Simulation summary

G0W0@r2SCAN (with r2SCAN's spin-orbit coupling added) gives Cd4 Hg1 Te5 (I4̄, #82) a theoretical least direct gap by G0W0 with spin-orbit coupling of 1.12 eV and a theoretical excess of the least direct gap over the band gap by G0W0 with spin-orbit coupling of 0.00 eV.
DFT (r2SCAN) predicts that CrMoO4 (Cmmm) has a volume of 10 Å³ per atom.
r2SCAN+rVV10 predicts that N1 Sr3 Tl1(303̄1) (P6₃/mmc, #194) has a surface energy of 0.7 J/m².
DFT (r2SCAN) gives N4 Ti6 Zn1 (P6₃/mmc, #194) (remark: the magnetic order is undecided) a net moment of 0.0 μB per atom.
DFT (r2SCAN) gives Cu3 Fe2 Mg1 O8 (R3̄m, #166) (species: H2O) an energy given off on taking up H2O of 0.78 eV per molecule and a mass that the first step takes up as H2O of 4.0 %.
hybrid DFT (HSE06) gives MgGeP2 (I-42d) a theoretical least direct gap of 2.07 eV. Experiment gives MgGeP2 (sphalerite, F-43m) a band gap of 2.0 eV.
HSE06, with r2SCAN's spin-orbit correction gives Ag1 Al1 Cd2 S4 (I4̄2m, #121) a theoretical band gap in the cell of 2.50 eV.
hybrid DFT (HSE06) predicts that Ba1 Bi1 O6 Sb1 Sr1 (R3, #146) has a net moment of 0.0 μB per atom.
DFT (r2SCAN) gives Ge1 La1 (Pnma, #62) a volume of 27 Å³ per atom. In the lab, Ge1 La1 (Cmcm) shows a volume of 26.46 Å³/atom (diffraction).
hybrid DFT (HSE06) gives Ge5 S1 Se4 (C2/m, #12) a theoretical least direct gap of 0.09 eV.
r2SCAN+rVV10 predicts that the (011) surface of kieserite (MgSO₄·H₂O) has a surface energy of 0.7 J/m².
DFT (r2SCAN) predicts that As1 Li1 Mg1 (F4̄3m, #216) has a volume of 20 Å³ per atom.
r2SCAN+rVV10 gives CaSO₄·2H₂O gypsum(041) a surface energy of 0.4 J/m². In the lab, CaSO4(H2O)2 (gypsum, C2/c) shows a mean surface energy of 0.04 J/m² (powder).
r2SCAN+rVV10 predicts that the (11-26) surface of LiGeCl3 (R3c) has a surface energy of 0.2 J/m².
DFT (r2SCAN) gives Ba2 Fe3 O8 Y1 (P4/mmm, #123) an energy of formation of -2.5 eV per atom.
hybrid DFT (HSE06) gives Br6 Na3 Sc1 (P3̄1c, #163) a theoretical least direct gap of 4.82 eV and a theoretical band gap with spin-orbit coupling of 4.66 eV.